DFT results

Ba2ZrS4 in I4/mmm by rev-vdW-DF2 -> atomic volume 27.6 A^3/atom
Ba2InSbSe5 in Cmc21 by r²SCAN+D3 -> atomic volume 29.9 A^3/atom [lab value: volume = 29.56 Å³/atom (153 K, diffraction)]
TmAu2 in I4/mmm by MACE-MPA-0 (a learned potential that was trained on PBE), at its own relaxed structure and not DFT's -> atomic volume 20.7 A^3/atom [lab value: volume = 19.69 Å³/atom (diffraction)]
brannerite-type magnesium metavanadate by revPBE (remark: it relaxed far from the starting structure) -> atomic volume 17.9 A^3/atom [lab value: volume = 11.28 Å³/atom (diffraction)]
demicheleite-(Cl) (bismuth thiochloride) by vdW-DF-cx -> atomic volume 25.2 A^3/atom [lab value: volume = 25.79 Å³/atom (diffraction)]
Cs2Sb in Pnma by BEEF-vdW -> atomic volume 52.9 A^3/atom [lab value: volume = 46.27 Å³/atom (diffraction)]
HoAu2 in I4/mmm by GGA-PBEsol -> atomic volume 19.9 A^3/atom [lab value: volume = 20.15 Å³/atom (diffraction)]
Cs2HgSe2 in Pbam by revPBE -> atomic volume 48.2 A^3/atom [lab value: volume = 39.83 Å³/atom (100 K, diffraction)]
RuGa2 in Fddd by revPBE -> atomic volume 14.7 A^3/atom
wurtzite-stannite copper cadmium germanium sulfide in Pmn21 by GGA-PBEsol -> atomic volume 19.4 A^3/atom [lab value: volume = 19.85 Å³/atom (diffraction)]
Tl6SI4 in P4/mnc by optB88-vdW -> atomic volume 37.9 A^3/atom [lab value: volume = 36.69 Å³/atom (293 K, diffraction)]
CsCl-type TmCd by PBE0 -> atomic volume 25.0 A^3/atom [lab value: volume = 24.21 Å³/atom (diffraction)]
scheelite-type BaWO4 in I41/a by AM05 -> atomic volume 16.8 A^3/atom
LiAlSi2O6 in C2/c by MS2 -> atomic volume 9.7 A^3/atom [lab value: volume = 9.71 Å³/atom (54 K, diffraction)]
Ba9SrTi10O30 in P4 by PBE0 -> atomic volume 12.8 A^3/atom
spinel CdIn2O4 in Fd-3m by r²SCANh -> atomic volume 13.8 A^3/atom [lab value: volume = 13.75 Å³/atom (diffraction)]
zinc(II) bromide in I41/acd by MS2 -> atomic volume 32.2 A^3/atom [lab value: volume = 29.42 Å³/atom (diffraction)]
LaAu in Pnma by r²SCAN+D3 -> atomic volume 27.1 A^3/atom
chalcopyrite zinc silicon diarsenide by PBE+D3 -> atomic volume 21.3 A^3/atom
YMnO3 in P63cm by r²SCANh -> atomic volume 12.3 A^3/atom [lab value: volume = 12.41 Å³/atom (293 K, diffraction)]
Pb7O4(BO3)Br3 in C2/c by r²SCAN0 -> atomic volume 21.6 A^3/atom [lab value: volume = 21.17 Å³/atom (293 K, diffraction)]
hessite (disilver telluride) by r²SCAN+D4 -> atomic volume 22.6 A^3/atom [lab value: volume = 22.61 Å³/atom (diffraction)]
perovskite sodium trifluoromanganate by SCAN -> atomic volume 12.4 A^3/atom [lab value: volume = 12.76 Å³/atom (diffraction)]
manganous bromide in P-3m1 by HSEsol -> atomic volume 27.9 A^3/atom
spinel sodium wolframate by r²SCAN+rVV10 -> atomic volume 13.2 A^3/atom [lab value: volume = 13.59 Å³/atom (298 K, diffraction)]
trinickel silicide in Pm-3m by r²SCAN+D4 -> atomic volume 10.3 A^3/atom
alpha-caesium antimony chloride in P321 by r²SCAN -> atomic volume 34.0 A^3/atom [lab value: volume = 33.68 Å³/atom (diffraction)]
ferruccite (NaBF4) in Cmcm by DFT-LDA -> atomic volume 10.8 A^3/atom [lab value: volume = 12.11 Å³/atom (diffraction)]
indium monoiodide in Cmcm by rev-vdW-DF2 -> atomic volume 37.0 A^3/atom [lab value: volume = 37.20 Å³/atom (diffraction)]
1T-vanadium(IV) selenide by SCAN -> atomic volume 21.2 A^3/atom
CeRhAs in Pnma by DFT-LDA -> atomic volume 18.9 A^3/atom [lab value: volume = 19.92 Å³/atom (diffraction)]
Zn2PN3 in Cmc21 by r²SCAN+D3 -> atomic volume 10.3 A^3/atom